Calculations on orthorhombic GeMoO4 (Cmmm) with r2SCAN+U yield a calculated minimum direct energy gap of 1.63 eV. When AgAlO2 (R-3m) is measured, the band gap is 3.2 eV (3-layer polytype, powder, diffuse reflectance). With HSE, we obtain for delafossite AgAlO2 (R-3m) a calculated minimum direct energy gap of 4.14 eV and a calculated SOC-corrected band gap of 2.82 eV. Calculations on MgAl28O42 (P3) with PBE0 yield a calculated minimum direct energy gap of 5.20 eV, a calculated density of 3.87 g/cm^3 and a decomposition energy ΔEd (compound minus competing phases) of 37 meV per atom. Calculations on monoclinic Na2CaCu2Si2Se6 (C2) with HSE yield a calculated minimum direct energy gap of 3.01 eV and a calculated SOC-corrected band gap of 2.91 eV. Calculations on La3BiSe3 (P213) with HSE yield a calculated minimum direct energy gap of 1.28 eV and a calculated SOC-corrected band gap of 1.05 eV. Calculations on monoclinic NaAu3Hf2O6 (C2/m) with HSE yield a calculated minimum direct energy gap of 2.99 eV and a calculated SOC-corrected band gap of 2.79 eV. Measurements on Zn4B6O13 (I-43m) find a band gap of 5.8 eV. With HSE, we obtain for cubic Zn4B6O13 (I-43m) a calculated minimum direct energy gap of 5.62 eV, a calculated density of 4.26 g/cm^3 and a decomposition energy ΔEd (compound minus competing phases) of -31 meV per atom. Calculations on B6PoO12 (R-3) with HSE yield a calculated minimum direct energy gap of 3.51 eV and a calculated SOC-corrected band gap of 3.56 eV. Calculations on tetragonal MnAlN2 (I-42d) with HSE yield a calculated minimum direct energy gap of 0.81 eV. Calculations on Ca4Cd2As2Se3 (P-3m1) with HSE yield a calculated minimum direct energy gap of 2.09 eV and a calculated SOC-corrected band gap of 1.78 eV. Calculations on cubic Li3La3Sb4 (I-43d) with HSE yield a calculated minimum direct energy gap of 0.62 eV and a calculated SOC-corrected band gap of 0.45 eV. Calculations on tetragonal PbMg2O4 (P4_122) with HSE yield a calculated minimum direct energy gap of 2.93 eV and a calculated SOC-corrected band gap of 2.93 eV. Calculations on tetragonal Mg6Sb2Te3 (I-4m2) with HSE yield a calculated minimum direct energy gap of 2.08 eV and a calculated SOC-corrected band gap of 1.88 eV. Calculations on monoclinic Cu2HgSnTeSe3 (Cm) with HSE yield a calculated minimum direct energy gap of 0.29 eV and a calculated SOC-corrected band gap of 0.19 eV. Calculations on tetragonal Rb2CaF4 (I4/mmm) with HSE yield a calculated minimum direct energy gap of 8.08 eV. With HSE, we obtain for orthorhombic CdBrCl (Pnma) a calculated minimum direct energy gap of 3.78 eV and a calculated SOC-corrected band gap of 3.64 eV.